DFT results

Crystal & Space group & Case & Theory & Remark & EA [eV] & expt. \\
\hline
ordered Mg0.2Cd0.8Se & - & thin film exposing the (010) face, about 9 Å thick ({110} on the underlying cubic axes), with S for the outermost Se & GAM & - & 4.1 & - \\
In2ZnAg2S5 (010) surface & Cm & 6.0 Å film & DFT-r2SCAN & - & 4.8 & - \\
alpha-tellurium dioxide (101) surface & P4_12_12 & 4.1 Å film & HISS & - & 3.2 & - \\
In2AlSe3 & P1 & two-dimensional (2D) nanosheet, 1 layer & HSE06+D3 & - & 3.7 & - \\
BiCaBaBr (10-11) surface & R-3m & 4.5 Å film & DFT-r2SCAN & - & 2.5 & - \\
BiSrO2Cl (010) surface & P2_1/m & 6.3 Å film & HSEsol & - & 1.6 & - \\
Cs2AgCuO4 & Amm2 & (010) surface, 10.4 Å film & HISS & - & 1.9 & - \\
ordered YAs0.5Sb0.5 & - & thin film exposing the (11-20) face, about 8 Å thick (on the ordered crystal's own axes) & DFT-HSE06 & doubtful & 3.7 & - \\
Zn2Fr2Te3 (010) surface & C2/m & 8.9 Å film & HSE12s & doubtful: the cells may differ in a second way, such as a distortion that only some of them made, so their differences needn't come from the stated change & 2.4 & - \\
KLiS & P4/nmm & (100) surface, 4.3 Å film & DFT-PBEsol & - & 1.1 & - \\
ScInO3 (11-20) surface & R3m & 5.1 Å film & DFT-HSE06 & - & 3.5 & - \\
RbHS & Cmcm & (100) surface, 4.9 Å film & DFT-HSE06 & - & 1.2 & - \\
Hg4CdSSe4 (100) surface & I-4m2 & 8.6 Å film & DFT-HSE06 & - & 4.5 & - \\
InSc2Y3N6 (100) surface & C2/m & 15.0 Å film & DFT-PBEsol & - & 3.0 & - \\
indium arsenide (001) surface & P4_2/mnm & 8.6 Å film & DFT-r2SCAN & - & 4.3 & InAs (F-43m): electron affinity 4.9 eV \\
CsKC2 & Pnma & (010) surface, 11.7 Å film & optB86b-vdW & - & 1.5 & - \\
Sn2Ti2ZrSe10 & C2/m & two-dimensional (2D) nanosheet, 2 layers & HISS & - & 5.3 & - \\
PdLiKCl6 (11-20) surface & P312 & 9.4 Å film & DFT-PBEsol & - & 6.7 & - \\
SiSb2Te4 & R-3m & two-dimensional (2D) nanosheet, 2 layers & DFT-HSE06 & - & 4.1 & - \\
Ag3PSe4 (100) surface & Pmn2_1 & 15.7 Å film & DFT-PBEsol & - & 4.5 & - \\
Cd2Mg2KAs3 (11-20) surface & R-3m & 8.8 Å film & DFT (LDA) & - & 3.7 & - \\
Zn6S5Te (100) surface & C2 & 11.6 Å film & DFT (LDA) & - & 4.0 & - \\
BiLaO2Se (110) surface & P2_1/m & 10.3 Å film & DFT-PBEsol & - & 3.1 & - \\
wolframite-type magnesium molybdate (110) surface & - & 7.2 Å film & DFT-HSE06 & - & 4.2 & - \\
mercuric bromide & P-3m1 & two-dimensional (2D) nanosheet, 2 layers & mBEEF & - & 5.2 & - \\
LiSeAsS (010) surface & Cm & 10.6 Å film & optB88-vdW & - & 4.3 & - \\
SnGeSeTe (010) surface & R3m & 10.4 Å film & r2SCAN-L & - & 4.0 & - \\
Sc2S2Se (100) surface & Immm & 14.9 Å film & HSE12s & - & 3.6 & - \\
triclinic thallium antimony sulfide (001) surface & - & 11.2 Å film & DFT (LDA) & - & 3.8 & - \\
FeGeO3 clinopyroxene & C2/c & (001) surface, 10.0 Å film & HSE12 & doubtful: this k-mesh is coarse for a metal & 4.0 & - \\
RhSbSe4 & C2/m & two-dimensional (2D) nanosheet, 2 layers & HISS+SOC & - & 5.1 & - \\
PtCaH4 (100) surface & Immm & 5.8 Å film & DFT-PBEsol & - & 3.5 & - \\